At the HSE06+D3(BJ) level, Br6HfV [P-31m, No. 162] (all spins aligned parallel) shows a magnetic moment of 0.38 Bohr magnetons per atom.
At the DFT (LDA) level, MoRu [Pm-3m, No. 221] shows a magnetic moment of 0.00 Bohr magnetons per atom.
At the vdW-DF-cx level, Fe3Ni6PdPt2 [Pmm2, No. 25] shows a magnetic moment of 1.14 Bohr magnetons per atom.
At the DFT (LDA) level, C2MnY [Cmcm, No. 63] (magnetic ordering: 90° spiral) shows a magnetic moment of 0.00 Bohr magnetons per atom.
According to HISS, Ba4Fe [Pm-3m] has a magnetic moment of 0.49 Bohr magnetons per atom.
According to DFT (r2SCAN), FeCo3Ni2 [Amm2] has a magnetic moment of 1.61 Bohr magnetons per atom.
According to DFT (r2SCAN), FeO6Sb2 [P42/mnm, No. 136] has a magnetic moment of 0.46 Bohr magnetons per atom.
According to WC, Fe2PtNi5 [Cmmm] (+1% biaxial strain in the (001) plane) has a magnetic moment of 1.20 Bohr magnetons per atom.
According to DFT (r2SCAN), Au7Co [I4/mmm, No. 139] (remark: not the ground state) has a magnetic moment of 0.25 Bohr magnetons per atom.
At the AM05 level, Fe4MnTi [F-43m, No. 216] (under +3.38% shear between [001] and [110]) shows a magnetic moment of 1.60 Bohr magnetons per atom.
According to DFT (PBEsol), Co3Rh [P-6m2, No. 187] (under uniaxial strain of +1% in the [0001] direction) has a magnetic moment of 1.39 Bohr magnetons per atom.
At the hybrid DFT (HSE06) level, HgMn3Se3Te [P3m1, No. 156] (magnetic ordering: ferromagnetic) shows a magnetic moment of 1.88 Bohr magnetons per atom.
At the r²SCAN+rVV10 level, F2MnS6 [C2/m, No. 12] ((010)-plane biaxial strain: -1.2%) shows a magnetic moment of 0.56 Bohr magnetons per atom.
According to DFT (PBEsol), CaIr2O6Sr [C2/m, No. 12] has a magnetic moment of 0.04 Bohr magnetons per atom.
According to rVV10, C12H36Br2P4Tc [I-42m, No. 121] (at 1 GPa) has a magnetic moment of 0.02 Bohr magnetons per atom.
According to HISS, Al2Pt5U [I4/mmm, No. 139] has a magnetic moment of 0.25 Bohr magnetons per atom.
According to optB88-vdW+U, O2Pu2S [P-3m1, No. 164] (under uniaxial strain of +0.8% in the [0001] direction) has a magnetic moment of 2.00 Bohr magnetons per atom.
According to DFT (PBEsol), Al7Co2Mn2 [C2/m, No. 12] (+2% (001) biaxial strain, out-of-plane dimension fixed) (remark: doubtful: this method may have relaxed the cell to another structure than the given one) has a magnetic moment of 0.04 Bohr magnetons per atom.
According to rVV10, MnRe2O8 [P-3m1] (+1% biaxial strain in the (0001) plane) (remark: not the ground state) has a magnetic moment of 0.45 Bohr magnetons per atom.
According to r²SCAN+rVV10, Cl4I2NiV [C2/m, No. 12] has a magnetic moment of 0.38 Bohr magnetons per atom.
According to hybrid DFT (HSE06), CrF6Fr [R-3m, No. 166] (ferromagnetic (10-10) planes stacked antiferromagnetically) has a magnetic moment of 0.00 Bohr magnetons per atom.
At the DFT (PBEsol) level, CFe2RuZn [P4/mmm, No. 123] (under uniaxial strain of +3.6% in the [001] direction) shows a magnetic moment of 0.77 Bohr magnetons per atom.
According to DFT (r2SCAN), Ba2FeO6Pt [Fm-3m, No. 225] has a magnetic moment of 0.60 Bohr magnetons per atom.
According to hybrid DFT (HSE06), Co5P2Y2 [P4/mmm, No. 123] ((001)-plane biaxial strain: +1.5%) has a magnetic moment of 0.64 Bohr magnetons per atom.
At the DFT (PBEsol) level, CoCr13Ir2 [P4/mmm, No. 123] (lattice parameters set to Fe13CoIr2 values) (remark: doubtful) shows a magnetic moment of 0.39 Bohr magnetons per atom.
According to DFT (LDA), Hf2ZrVN4 [Pmmm] (at 9 GPa) has a magnetic moment of 0.00 Bohr magnetons per atom.
According to DFT (r2SCAN), Hf3Mn3Ru4Ir2 [P4/mmm] has a magnetic moment of 0.98 Bohr magnetons per atom.
According to DFT (PBEsol), Co5Ir2Ni3 [P3m1, No. 156] (lattice parameters set to Ru3Ir2Co5 values) has a magnetic moment of 1.13 Bohr magnetons per atom.
At the HISS level, Al2B2Fe2Pd [Cmmm, No. 65] (-2.4% (001) biaxial strain, out-of-plane dimension fixed) shows a magnetic moment of 0.57 Bohr magnetons per atom.
According to SCAN+rVV10, L10 FePd (up-up-down spin configuration) has a magnetic moment of 0.58 Bohr magnetons per atom. In the lab, Fe0.5Pd0.5 (alloy, Fm-3m) shows a saturation moment per atom of 1.586 μB.
According to PBEsol+SOC, Rh2CoAl3 [P4/mmm] has a magnetic moment of 0.04 Bohr magnetons per atom.
According to DFT (PBEsol), La2CoRu2Ni [C2/m] has a magnetic moment of 0.17 Bohr magnetons per atom.